[r²SCAN+U+rVV10] Mn2FeWO6 (P1): volume = 11.2 Å³ per atom
[r²SCAN+U] AlRhO3 (C2/m): volume = 10.6 Å³ per atom
[DFT-r2SCAN] CuV6O15 (Fmm2): volume = 13.0 Å³ per atom
[r²SCAN+rVV10] NaBaCd2GeBi (P21/m): volume = 27.6 Å³ per atom
[DFT-r2SCAN] RbTiCdAs2 (Pmmn): volume = 27.5 Å³ per atom
[r²SCAN+rVV10] LuAl3O6 (C2/c): volume = 10.4 Å³ per atom
[DFT-r2SCAN] Er2Mo4Mn3B6 (R-3m): volume = 12.7 Å³ per atom
[r²SCAN+rVV10] Bi2Sn2O5 (P21): volume = 16.6 Å³ per atom
[DFT-r2SCAN] YReFe2B2 (R-3m): volume = 12.4 Å³ per atom
[DFT-r2SCAN] CoNb2N3 (P-62m): volume = 10.8 Å³ per atom
[DFT-r2SCAN] YPt7Al4 (I4/mmm): volume = 15.3 Å³ per atom
[r²SCAN+U] rutile VO2: volume = 9.9 Å³ per atom; vs measured: volume = 9.77 Å³/atom (diffraction)
[DFT-r2SCAN] GaPa4Se3 (Pm-3m): volume = 24.2 Å³ per atom
[r²SCAN+rVV10] YInMo3O8 (R-3m): volume = 13.5 Å³ per atom
[DFT-r2SCAN] ScGaSiO5 (P-1): volume = 11.2 Å³ per atom
[r²SCAN+rVV10] CrVTe4 (P-6m2): volume = 26.2 Å³ per atom
[DFT-r2SCAN] Cu4ZrO4 (R-3m): volume = 11.7 Å³ per atom
[DFT-r2SCAN] Fe3GeH (Pm-3m): volume = 10.3 Å³ per atom
[r²SCAN+rVV10] FeCoRhSbAs4 (P1): volume = 16.6 Å³ per atom
[DFT-r2SCAN] NbMn5Ru4 (Cmmm): volume = 13.9 Å³ per atom
[DFT-r2SCAN] Mn2TiTe4 (C2/m): volume = 26.1 Å³ per atom
[DFT-r2SCAN] Ba2LaNb5O15 (P4/mbm): volume = 13.7 Å³ per atom
[DFT-r2SCAN] SrMgOS (Cmcm): volume = 18.4 Å³ per atom
[DFT-r2SCAN] Al3O4(OH) (Cc): volume = 8.0 Å³ per atom